{"compound": "Sc2RuAu", "space_group": "Fm-3m", "method": "PET-MAD-S 1.6 (machine-learned potential)", "average volume per atom [Å^3/atom]": 17.5}
{"compound": "CsCuAs", "space_group": "#12", "method": "DFT (PBEsol)", "density of states within about 0.2 eV of the Fermi energy [states/eV per atom]": 0.681, "shear modulus (VRH average) [GPa]": 11.44, "E_Hill [GPa]": 29.50, "ν_VRH": 0.289, "longitudinal sound velocity v_l (polycrystalline) [km/s]": 2.773, "isotropic aggregate V_S [km/s]": 1.511}
{"compound": "Fe₆BP₂", "space_group": "#189", "system": "NM calculation", "method": "DFT (r2SCAN)", "density of states within about 0.2 eV of the Fermi energy [states/eV per atom]": 1.110, "ΔE relative to the FM-initialized calculation [meV per Fe atom]": 522.4}
{"compound": "CdRhTe", "space_group": "#216", "method": "DFT (PBEsol)", "remark": "without LO-TO splitting", "maximum zone-center phonon frequency (no LO-TO splitting) [1/cm]": 153}
{"compound": "Hg₃Bi₂S₂Cl₈", "space_group": "#12", "system": "+1.6% equibiaxial strain in (100)", "experiment": "unstrained Hg3Bi2S2Cl8 (C2/m): volume = 26.40 Å³/atom (293 K, diffraction)", "method": "PET-MAD-S 1.6+D3(BJ) (machine-learned potential)", "average volume per atom [Å^3/atom]": 27.2}
{"compound": "PbZn₃SSe₃", "space_group": "#25", "method": "MN12-SX", "calculated direct band gap [eV]": 2.112}
{"compound": "CoB₂ (cobalt diboride)", "space_group": "#59", "method": "SG4", "average volume per atom [Å^3/atom]": 7.6}
{"compound": "LiAg₂PCl₆", "space_group": "#146", "system": "-2% equibiaxial strain in (0001)", "method": "HSE06+D3", "lattice parameter a [Å]": 6.988, "c [Å]": 23.21, "crystallographic density D_x [g/cm3]": 2.366, "mean nearest-neighbour (NN) spacing [Å]": 2.189, "shortest Cl–neighbor distance in the first coordination shell [Å]": 2.021, "longest Cl–neighbour distance in the first coordination sphere [Å]": 2.563}
{"compound": "SrMgSn₂O₆", "space_group": "#146", "method": "DFT (PBEsol)", "average volume per atom [Å^3/atom]": 12.7}
{"compound": "Ni2In-type calcium dihydride", "space_group": "#194", "system": "relaxed from Cmcm", "experiment": "CaH2 (Pnma): formation enthalpy = -189 kJ/mol (298.15 K)", "method": "DFT (PBEsol)", "E_f [eV per atom]": -0.58}
{"compound": "LaPdZn", "space_group": "Pnma", "method": "DFT (PBEsol)", "average volume per atom [Å^3/atom]": 20.7}
{"compound": "Hf₄NbCrN₆", "space_group": "#38", "method": "DFT (r2SCAN)", "incompressibility [GPa]": 255}